Formula, Space group, Case, Theory, Remark, Result, measured
tetragonal WGe2 (tungsten digermanide), "I4/mmm, No. 139", -, WC, -, mean density of states in a window of roughly ±0.4 eV centred on EF 0.293 states/eV per atom, -
BiSbSe3, -, "sheet, two layers, turned 180°, Se over Se", DFT-LDA, -, calculated direct band gap 0.584 eV, -
monoclinic ordered In0.5Ga0.5AlO3, "Cm, No. 8", periodic 1/1 multilayer, DFT (PBEsol), -, V/N 11 Å3/atom, -
2H-zinc selenide, -, -, PET-OMat-S (machine-learned potential), -, formation energy -0.7 eV/atom, ZnSe (F-43m): formation enthalpy = -0.8447 eV/atom (298 K)
tetragonal ordered Be4CuMg0.5Cd0.5, "P-4m2, No. 115", periodic 2/2 multilayer, SevenNet-0 (machine-learned potential), -, V/N 10 Å3/atom, -
CoNiAg2Cu4, P4/nmm, 2 + 2 superlattice, DFT (PBEsol), -, mean density of states in a window of roughly ±0.4 eV centred on EF 0.799 states/eV per atom; degree of spin polarisation around EF -44.53 %; maximum local spin moment 1.476 Bohr magnetons, -
tetragonal ordered GaAs0.5P0.5, "P-4m2, No. 115", -, PBE+D3, -, average electron effective mass 0.06 m0, -
NbMoNi6, Pmm2, 1 + 1 superlattice, SCAN, -, V/N 12 Å3/atom, -
triclinic HfGeZr2O8, "P1, No. 1", periodic 1/1 multilayer, hybrid DFT (HSE06), -, calculated band gap 5.6 eV, -
FeCoSb2PS, Pm, 1 + 1 superlattice, PET-OMat-S (machine-learned potential), -, formation energy -0.3 eV/atom, -
TaS2 (tantalum disulfide), -, ultrathin sheet, DFT-LDA, doubtful: it includes the strain energy of another functional's geometry, formation energy -1.2 eV/atom, -
CdO, Fm-3m, -, PET-OMat-S (machine-learned potential), -, V/N 14 Å3/atom, volume = 12.95 Å³/atom (diffraction)
trigonal TiAl (titanium aluminide), "P-3m1, No. 164", periodic 2/2 multilayer, EAM (force field), doubtful: it relaxed to a cell whose proportions differ from the given one's by over 8%, V/N 17 Å3/atom, -
tetragonal NiPd, "P4/nmm, No. 129", periodic 2/2 multilayer, MEAM (force field), -, V/N 13 Å3/atom, -
tetragonal Co2NiPtGe2Si2, "P4mm, No. 99", periodic 2/2 multilayer, PET-OMat-S (machine-learned potential), -, formation energy -0.3 eV/atom, -
trigonal MoVTeSSe2, "P3m1, No. 156", periodic 2/2 multilayer, rev-vdW-DF2, -, net spin moment 0.1 Bohr magnetons per atom, -
WSeTe, -, "ultrathin sheet, bilayer, 180° twist, Se on top of Te", rVV10, doubtful, IP 4.2 eV, -
anti-CdI2-type silver subfluoride, -, -, DFT (PBEsol), -, formation energy -0.7 eV/atom, "formation enthalpy = -50.3 kcal/mol, or -0.727 eV/atom"
Sb2Se3, -, "sheet, two layers, parallel, Se over a deeper Se", revPBE+D3(BJ), -, IP 5.1 eV, -
tetragonal NaAgCl2, "P4/mmm, No. 123", periodic 3/3 multilayer, DFT (r2SCAN), -, average electron effective mass 0.44 m0, -
trigonal AlBNAs, "P3m1, No. 156", -, mBJ, -, average electron effective mass 0.28 m0, -
hexagonal Ta2VN3, "P-6, No. 174", -, DFT (PBEsol), -, D_calc 12.02 g/cm^3; average nearest-neighbor distance 2.042 Å; a 5.075 Å; c 2.817 Å; mean V–neighbor distance (6 nearest neighbors) 2.074 Å, -
Fe2PtPd, Pmmm, -, DFT (PBEsol), -, V/N 13 Å3/atom, -
Zn4S2TeSe, P-4m2, 1 + 1 superlattice, LAK, -, average electron effective mass 0.21 m0, -